wolframite-type ScNbO4 (space group P2/c) | HSE06 | theoretical bandgap 5.1 eV [measured: band gap = 4.8 eV (monoclinic wolframite-type, powder, UV-vis diffuse reflectance)]
Sr2Ti2Sb2OF2 (space group I4/mmm, #139), +2% (001) biaxial strain, out-of-plane dimension fixed | optB88-vdW | theoretical bandgap 0.0 eV
BaCuO2 (space group Cmmm, #65), uniaxially strained by +0.8% along [010] | r2SCAN+rVV10 | theoretical bandgap 0.0 eV
Heusler MnCo2Si, -2% equibiaxial strain in (111) | HSE06 | theoretical bandgap 0.0 eV [measured: unstrained MnCo2Si (full-Heusler, Fm-3m): band gap = 0 eV (metallic, no gap)]
Ga2SeTe2 (space group R3m, #160) | HSE06 | theoretical bandgap 0.0 eV [measured: Ga2SeTe2 (defect zincblende, vacancies without long-range order, F-43m): band gap = 1.27 eV (optical transmission and reflectance)]
ordered GaP0.75Sb0.25 (space group I-42m, #121) | LDA | theoretical bandgap 0.9 eV
Mo3NP (space group Cmcm, #63) | PBEsol | theoretical bandgap 0.0 eV
hexagonal InN, +3% [11-20]/[1-100] shear strain | HSE06 | theoretical bandgap 0.7 eV [measured: unstrained InN (P63mc): band gap = 0.69 eV]
Ti2FeCo2 (space group Immm, #71) | vdW-DF2 | theoretical bandgap 0.0 eV
ZrTeSe4 (space group C2/m, #12), -1.5% equibiaxial strain in (100) | evGW0@r2SCAN | theoretical bandgap 1.1 eV
H4CrO2Cl2 (space group C2/m), spins up-up-down | HSE06 | theoretical bandgap 3.8 eV
K3TaSeTe3 (space group R3m, #160), uniaxially strained by +1% along [0001] | HSE06 | theoretical bandgap 2.1 eV
W2MoRh (space group R-3m) | PBEsol | theoretical bandgap 0.0 eV
GaAl7P2As6 (space group Pm, #6), +1% equibiaxial strain in (100) | PBEsol | theoretical bandgap 1.2 eV
RbF5 (space group I41/amd, #141), at the lattice parameters of KF5 | optB88-vdW | theoretical bandgap 1.0 eV
ZnAlGaSe2Te2 (space group C2, #5) | HSE03 | theoretical bandgap 2.0 eV
B2S2O9 (space group C2, #5) | r2SCANh | theoretical bandgap 9.0 eV
CrMnSb2O8 (space group Cmmm, #65) | PBEsol | theoretical bandgap 0.0 eV
LiAg2TaSe4 (space group P-42m, #111) | HSE06 | theoretical bandgap 2.3 eV
D022 TiAl3 (space group I4/mmm, #139) | HSEsol | theoretical bandgap 0.0 eV [measured: TiAl3 (phase not stated): band gap = 0 eV (metallic, no gap)]
Ni2AuIn2 (space group P3m1, #156), external pressure of 8 GPa | LDA | theoretical bandgap 0.0 eV
Mg2CdZnTe4 (space group Cm, #8), uniaxially strained by -1% along [001] | GW (G₀W₀@PBEsol) | theoretical bandgap 2.3 eV
LiAgScAlSe4 (space group Aem2, #39) | HSE06 | theoretical bandgap 1.6 eV
PtMo2Se2Te4 (space group P-6m2, #187), +2% equibiaxial strain in (0001) | HSE12 | theoretical bandgap 0.0 eV
BeCd4S5 (space group I-4, #82), +1.5% equibiaxial strain in (001) | vdW-DF3-opt1 | theoretical bandgap 1.3 eV
Ca3MgGe4O12 (space group Pm, #6) | B1WC | theoretical bandgap 3.9 eV
Ga2Se2Te (space group I41md, #109), -0.75% equibiaxial strain in (001) | HSE06 | theoretical bandgap 2.6 eV
Ti3VB4 (space group Cm, #8), uniaxially strained by +1.5% along [100], zero transverse strain | PBEsol | theoretical bandgap 0.0 eV
GaAlSe3 (space group Cmc21, #36), +1.2% equibiaxial strain in (010) | HSE06+D3(BJ) | theoretical bandgap 2.5 eV
Pb2ZnReO6 (space group I4/m) | HSE06 | theoretical bandgap 0.0 eV
CoCu (space group P-3m1) | PBEsol | theoretical bandgap 0.0 eV
BaSrCa2Zn4Ge4 (space group C2/m, #12) | HSE06 | theoretical bandgap 0.0 eV